Calculated properties

Within r²SCAN+rVV10, BaCaI4 [P2/c] is found to have a formation energy of -1.9 eV/atom. When RuSi (phase not stated) is measured, the formation enthalpy is -84.5 kJ/mol, or -0.438 eV/atom (298 K). Within r²SCAN, FeSi-type RuSi [P213] is found to have a formation energy of -0.7 eV/atom. Within r²SCAN, Sc3TaN4 [P63/mmc] is found to have a formation energy of -2.0 eV/atom. Within GGA-PBEsol, SrAu2Zn3 [P6/mmm] is found to have a formation energy of -0.4 eV/atom. Within r²SCAN, LaMg6Ga2 [P4/mmm] is found to have a formation energy of -0.3 eV/atom. In experiments on TiSi2 (Fddd), the formation enthalpy is -171 kJ/mol (solute-solvent drop calorimetry). C54 TiSi2 [Fddd] was studied in r²SCAN, where its formation energy equals -0.5 eV/atom. When SrTiO3 (Pm-3m) is measured, the formation enthalpy is -1672.4 kJ/mol (298 K). tausonite (SrTiO3) was studied in r²SCAN, where its formation energy equals -3.5 eV/atom. SrS3 [Pc] was studied in r²SCAN, where its formation energy equals -1.2 eV/atom.